| Crystal | Space group | System | Method | Result | observed |
|---|---|---|---|---|---|
| SnAl$_{6}$ZnN$_{8}$ | Pm, No. 6 | neutral N vacancy (site 4 of 6), 32-atom cell | LDA | total spin moment m$_{s}$ of the cell 1 μB; highest spin magnetic moment among all atomic sites 0.428 μB | - |
| orthorhombic germanium monosulfide | - | 2D sheet, 3 layers | LDA | ionization potential 5.11 eV | GeS (orthorhombic layered, Pnma): ionisation energy = 5.74 eV (XPS) |
| BIBO (bismuth triborate) | - | neutral B vacancy (4-fold site), 30-atom cell | r2SCAN | mean outward displacement of first-shell atoms from the defect site 0.116 angstrom; displacement d$_{max}$ of the most displaced host atom 0.237 angstrom | - |
| Al$_{2}$AsP | P$\bar{4}$m2, No. 115 | - | PBEsol | ρ$_{calc}$ 3.069 g/cm^3; average nearest-neighbor distance ⟨d$_{NN}$⟩ 2.399 angstrom; mean bond length at the P site for 4-fold coordination 2.384 angstrom; mean bond length at the As site for 4-fold coordination 2.441 angstrom | - |